{"compound": "orthorhombic Sr2PdHO2", "space_group": "Immm", "method": "r2SCAN+rVV10", "bulk modulus B [GPa]": 101}
{"compound": "rhombohedral Al2O3", "space_group": "R-3", "method": "r²SCAN", "bulk modulus B [GPa]": 236, "experiment": "Al2O3 (corundum, R-3c): bulk modulus 251 GPa (adiabatic)"}
{"compound": "TaMoO5", "space_group": "C2/c", "method": "r2SCAN+U", "bulk modulus B [GPa]": 206}
{"compound": "triclinic LiNi3W4O16", "space_group": "P-1", "method": "r2SCAN+U", "bulk modulus B [GPa]": 144}
{"compound": "rhombohedral BaSrZnTeO6", "space_group": "R-3", "method": "r2SCAN+rVV10", "bulk modulus B [GPa]": 124}
{"compound": "tetragonal Ag2MgGeS4", "space_group": "I-4", "method": "r2SCAN+rVV10", "bulk modulus B [GPa]": 63}
{"compound": "Hf3Ni4Sb4", "space_group": "I-42m", "method": "r²SCAN", "bulk modulus B [GPa]": 122}
{"compound": "orthorhombic Ti4GeSi7", "space_group": "I212121", "method": "r²SCAN", "bulk modulus B [GPa]": 146}
{"compound": "tetragonal Fe6Sb6O17", "space_group": "P-4", "method": "r2SCAN+U", "bulk modulus B [GPa]": 64}
{"compound": "triclinic Na14Cd3Sb4O20", "space_group": "P1", "method": "r²SCAN", "bulk modulus B [GPa]": 86}
{"compound": "cubic Ti3MoN4", "space_group": "Pm-3m", "method": "r²SCAN", "bulk modulus B [GPa]": 312}
{"compound": "monoclinic Pt2SnSi", "space_group": "P21/m", "method": "PBEsol", "bulk modulus B [GPa]": 138}
{"compound": "monoclinic CaScInTeSe6", "space_group": "C2", "method": "r2SCAN+rVV10", "bulk modulus B [GPa]": 37}
{"compound": "Er3Ni7B2", "space_group": "P63/mmc", "method": "r²SCAN", "bulk modulus B [GPa]": 156}
{"compound": "monoclinic CaAlGeN3", "space_group": "Cc", "method": "r2SCAN+rVV10", "bulk modulus B [GPa]": 167}
{"compound": "hexagonal TaW3N6", "space_group": "P63/mcm", "method": "r²SCAN", "bulk modulus B [GPa]": 275}
{"compound": "KFe3(SO4)2(OH)6", "space_group": "R-3m", "method": "r2SCAN+U", "bulk modulus B [GPa]": 54}
{"compound": "orthorhombic Si6Se", "space_group": "Cmcm", "method": "r2SCAN+rVV10", "bulk modulus B [GPa]": 57}
{"compound": "HgGa2S4", "space_group": "I-42m", "method": "r²SCAN", "bulk modulus B [GPa]": 45, "experiment": "HgGa2S4 (I-4): bulk modulus 48.4 GPa (powder, high-pressure XRD in methanol-ethanol)"}
{"compound": "tetragonal Nb12N13", "space_group": "I-4m2", "method": "r²SCAN", "bulk modulus B [GPa]": 328}
{"compound": "triclinic Co3Ir", "space_group": "P-1", "method": "r²SCAN", "bulk modulus B [GPa]": 247}
{"compound": "rhombohedral Al2SbSe", "space_group": "R3m", "method": "r2SCAN+D4", "bulk modulus B [GPa]": 34}
{"compound": "Ta3Re4Al", "space_group": "I4/mmm", "method": "r²SCAN", "bulk modulus B [GPa]": 278}
{"compound": "trigonal Ti2AgC", "space_group": "P-3m1", "method": "PBEsol", "bulk modulus B [GPa]": 137}